Calculated properties

1. CoNiCuSn2 in P3m1, No. 156: r2SCAN meta-GGA formation energy per atom 0.01 eV per atom
2. Zn3AgCu2 in P4/mmm, No. 123: PET-OMAD-S (machine-learned potential) average volume per atom 13.2 Å^3/atom
3. infinite-layer LaNiO2, -2.4% equibiaxial strain in (001): r2SCAN meta-GGA (remark: doubtful) average volume per atom 12.7 Å^3/atom
4. AgBSeS in Cc, No. 9: DFT (PBEsol) average ε∞ 6.914, n_avg (long-wavelength limit, mean over directions) 2.629
5. platinum disulphide (PtS2) in Fd-3m, No. 227: r2SCAN meta-GGA (remark: without LO-TO splitting) highest-frequency Γ mode without LO–TO splitting 354 cm^-1 [expt.: PtS2 (P-3m1): highest zone-centre phonon 343 cm⁻¹ (film, Raman)]
6. Cu3Au-type Pd3Sn, +0.75% equibiaxial strain in (111): DFT-LDA strain energy 1.710 meV atom⁻¹, half-trace of the in-plane stress tensor (compression negative) 2.357 GPa
7. Sc2ZrZnCu2Al3 in Amm2, No. 38: r2SCAN meta-GGA density of states within about 0.2 eV of the Fermi energy 0.534 states/eV per atom
8. PdCu2Ag in P4/mmm, No. 123: vdW-DF3-opt1 average volume per atom 13.6 Å^3/atom
9. MgCd2AsClI2 in Pm, on the lattice of MgZn2AsClI2: r2SCAN meta-GGA mean nearest-neighbor separation 2.559 Å, Cd-site bond distance averaged over the first neighbor shell 2.651 Å
10. BaP3 in C2/m, No. 12, +2% equibiaxial strain in (100): r2SCAN meta-GGA largest P–ligand distance in the first coordination shell 2.236 Å, (100) out-of-plane strain -1.654 %
11. SnGeSi6 in Pm: HSE06 hybrid DFT calculated minimum direct band gap 0.653 eV
12. Co8Sn in I4/mmm, No. 139: PET-OMat-S (machine-learned potential) minimum optical phonon frequency ω_min at the Γ point (imaginary modes negative) 113.1 cm^-1